Task: estimate the r2SCAN meta-GGA result for BeB12C2 (R-3m, rhombohedral).
Answer: largest atomic moment 0.17 μB, magnetisation 0.00 T and lead of parallel spins over the best other order -34 meV per magnetic atom

Task: estimate the r2SCAN meta-GGA result for Mn10Ge3Si3 (P-62m).
Answer: largest atomic moment 3.36 μB, magnetisation 1.60 T, size of the spin polarisation at Fermi level 14 % and lead of parallel spins over the best other order 47 meV per magnetic atom

Task: estimate the r2SCAN meta-GGA result for MnIr5 (P2/m, monoclinic).
Answer: largest atomic moment 3.55 μB, magnetisation 0.00 T, size of the spin polarisation at Fermi level 0.00 % and lead of parallel spins over the best other order -148 meV per magnetic atom

Task: estimate the HSE06 hybrid DFT result for MgFeCr4O8 (F-43m, cubic) (remark: the magnetic order is undecided).
Answer: largest atomic moment 3.31 μB, magnetisation 0.16 T and lead of parallel spins over the best other order -35 meV per magnetic atom

Q: What does r2SCAN meta-GGA give for CePdSn (Pnma, orthorhombic)?
A: The largest atomic moment is 0.97 μB, the magnetisation is 0.00 T, the size of the spin polarisation at Fermi level is 0.00 % and the lead of parallel spins over the best other order is -5 meV per magnetic atom.

Q: What does r2SCAN meta-GGA give for dhcp FeH (P6_3/mmc, hexagonal)?
A: The largest atomic moment is 2.54 μB, the magnetisation is 2.20 T, the size of the spin polarisation at Fermi level is 66 % and the lead of parallel spins over the best other order is 38 meV per magnetic atom.
In experiments on FeH (ε' (double hcp), P63/mmc), the saturation moment per atom is 1.1 μB (0 K, approximate, x about 1).

Task: estimate the r2SCAN meta-GGA result for Fe2Cd (Fd-3m, cubic).
Answer: largest atomic moment 2.82 μB, magnetisation 1.41 T, size of the spin polarisation at Fermi level 57 % and lead of parallel spins over the best other order 50 meV per magnetic atom

Task: estimate the r2SCAN meta-GGA result for Rh2FeGe (I4/mmm, tetragonal).
Answer: largest atomic moment 3.32 μB, magnetisation 0.89 T and size of the spin polarisation at Fermi level 5 %
Experimentally, Rh2FeGe (L21 type, tetragonally distorted, I4/mmm) has a saturation moment per atom of 0.547 μB (77 K, in 3 kOe field, may be unsaturated).

Q: What does r2SCAN+rVV10 give for MnTeS (P3m1)?
A: The largest atomic moment is 3.37 μB, the magnetisation is 0.55 T, the size of the spin polarisation at Fermi level is 68 % and the lead of parallel spins over the best other order is 38 meV per magnetic atom.

Q: What does HSE06 hybrid DFT give for CaVSiO5 (P2_1/c, monoclinic)?
A: The largest atomic moment is 0.72 μB, the magnetisation is 0.00 T and the lead of parallel spins over the best other order is -1 meV per magnetic atom.

Q: What does r2SCAN meta-GGA give for ScMn6Sn6 (P6/mmm, hexagonal) (remark: the magnetic order is undecided)?
A: The largest atomic moment is 3.57 μB, the magnetisation is 0.00 T, the size of the spin polarisation at Fermi level is 0.00 % and the lead of parallel spins over the best other order is -4 meV per magnetic atom.
In experiments on it, the ordered moment is 2.19 μB (for Mn, 2 K, neutron diffraction).

Task: estimate the r2SCAN meta-GGA result for ScNb2O6 (P21/c) (remark: the magnetic order is undecided).
Answer: largest atomic moment 0.22 μB, magnetisation 0.10 T, size of the spin polarisation at Fermi level 70 % and lead of parallel spins over the best other order 2 meV per magnetic atom